DFT-PBEsol gives PtAg2H2 in Immm a calculated energy gap of 0.00 eV.
DFT-PBEsol predicts that AlB2-type scandium diboride has a C13 of 78.18 GPa, a C33 of 379.3 GPa, a C44 of 195.9 GPa, a ν$_H$ of 0.122, a longitudinal wave speed c$_L$ in a polycrystal of 11.23 km s⁻¹ and a polycrystalline shear wave velocity of 7.367 km s⁻¹.
SevenNet-l3i5+D3(BJ) (machine-learned potential) gives BaSrZrTiO$_6$ in F$\bar{4}$3m an average volume per atom of 13.6 Å³/atom.
rSCAN gives a freestanding sheet of germanium monotelluride (isotropic in-plane strain of +1%) a valence band maximum below the vacuum level of 4.54 eV.
rev-vdW-DF2 predicts that PbSi2S in Cm (at 3 GPa) has an average volume per atom of 21.0 Å³/atom.
DFT-PBE predicts that In2GaAlN4 in Cm has a smallest first-neighbour distance of nitrogen of 1.935 Å and a longest N–X distance (X = first-shell neighbor) of 2.198 Å.
DFT-PBEsol gives Hf2ZrWSi4 in Pmm2 a calculated energy gap of 0.00 eV.
rev-vdW-DF2 gives GaAl$_2$BN$_4$ in Pmm2 (external pressure of 4 GPa) a m$_h$* (harmonic average over directions) of 1.300 m_0.
DFT-PBEsol gives the vanadium tantalum oxide VTaO$_4$ in P$\bar{4}$m2 a calculated density of 8.334 g cm⁻³, a mean nearest-neighbor separation of 1.991 Å, an a of 3.431 Å, a c lattice constant of 5.007 Å and a mean V-site bond distance (CN = 4) of 2.007 Å.
DFT-PBE gives the potassium silver niobium sulfide K$_2$AgNbS$_4$ in Fddd (remark: doubtful) an electron band mass of 2.37 m_0.
WC gives the Fe-Pt-Ni compound Fe$_2$PtNi in Pmmm an electronic density of states near the Fermi level (within about 0.2 eV) of 0.629 states/eV per atom, an avg. Fermi velocity v$_F$ of 4.010 10⁵ m/s, a spin polarisation of the electronic states near the Fermi level of -37.83 % and a largest atomic spin magnetic moment of 2.648 μ_B.
HSEsol gives a freestanding sheet of ordered AlSe$_{0.5}$S$_{0.5}$ a valence band maximum below the vacuum level of 6.59 eV.
MACE-MPA-0 (machine-learned potential) gives Pb$_2$GeSe$_3$ in P$\bar{3}$m1 a lowest ω$_{opt}$(Γ) (< 0 if imaginary) of -26.72 1/cm.
PW91 predicts that cubic rhenium trioxide (+1.5% biaxial strain parallel to (110)) (remark: doubtful) has an electronic density of states near the Fermi level (within about 0.2 eV) of 0.228 states/eV per atom.
DFT-PBEsol predicts that PbZrS3 in P4mm has a calculated energy gap of 1.07 eV.
DFT-r2SCAN predicts that the scandium tantalum vanadium oxide Sc$_2$TaVO$_8$ in I$\bar{4}$ (-1% biaxial strain parallel to (001)) has an electron band mass of 3.37 m_0.
DFT-PBE predicts that the lead bismuth telluride Pb$_2$Bi$_2$Te$_5$ in Cm has an average volume per atom of 37.1 Å³/atom.
In experiments on SnSSe (alloy, P-3m1), the band gap is 1.59 eV (nanostructure, diffuse reflectance). PBE+D3(BJ) gives SnSSe in P3m1 (on the lattice of MoSSe) a calculated energy gap of 0.00 eV.
DFT-PBE predicts that the lanthanum yttrium aluminum oxide LaYAl$_2$O$_6$ in I$\bar{4}$2m (-2% biaxial strain parallel to (001)) has an average volume per atom of 10.5 Å³/atom.
MACE-MPA-0 (machine-learned potential) gives vacancy-ordered double perovskite Cs2PdI6 a lowest ω$_{opt}$(Γ) (< 0 if imaginary) of 24.34 1/cm.
DFT-PBEsol predicts that W2CrAlN2 in P4mm (-1% biaxial strain in the (001) plane) has an electronic density of states near the Fermi level (within about 0.2 eV) of 0.599 states/eV per atom, a strain energy of 2.859 meV atom⁻¹ and a mean in-plane stress (negative in compression) of -4.211 GPa.
DFT-PBEsol gives the potassium lanthanum tin oxide KLaSn$_2$O$_6$ in P4/mmm (external pressure of 5 GPa) an average volume per atom of 13.0 Å³/atom.
DFT-PBE predicts that the ruthenium cobalt hydride RuCoH$_3$ in Cmcm (at the lattice parameters of ZrCoH$_3$) has an electronic density of states near the Fermi level (within about 0.2 eV) of 0.655 states/eV per atom, a spin polarisation of the electronic states near the Fermi level of -61.00 % and a largest atomic spin magnetic moment of 1.657 μ_B.
r2SCAN+rVV10 predicts that SnCd2F6 in Cmmm (remark: doubtful: it includes the strain energy of another functional's geometry) has a formation enthalpy of -2.46 eV/atom.